Computed values

We ran HSE06 on BiMgNa [P4/nmm, #129] and found that its computed smallest valence-to-conduction band separation at the same k-point is 0.74 eV.

When α-MgLiN [F4̄3m, #216] is calculated with HSE06, the computed smallest valence-to-conduction band separation at the same k-point is 3.69 eV, the density is 2.48 g/cm3 and the energy above the convex hull of competing phases is -71 meV atom⁻¹. Measurements on MgLiN (alloy, Fm-3m) find a band gap of 3.2 eV (photoacoustic spectroscopy). Measurements on MgLiN (antifluorite type) find a density of 2.41 g/cm³.

When Nb₂Se₃Cl₄ [P1, #1] is calculated with HSE06, the computed smallest valence-to-conduction band separation at the same k-point is 2.29 eV.

When 2H-NbLiS₂ is calculated with HSE06, the computed smallest valence-to-conduction band separation at the same k-point is 1.95 eV.

We ran r2SCAN on ZnCdRb₂P₂ [Pmm2, #25] and found that its computed smallest valence-to-conduction band separation at the same k-point is 0.76 eV.

We ran HSE06 on CuKS [Pnma, #62] and found that its computed smallest valence-to-conduction band separation at the same k-point is 2.97 eV.

We ran HSE06 on TlBi3O4I2 [Amm2] and found that its computed smallest valence-to-conduction band separation at the same k-point is 2.99 eV.

We ran HSE06 on K2AgAs3Se6 [P21/c] and found that its computed smallest valence-to-conduction band separation at the same k-point is 2.20 eV.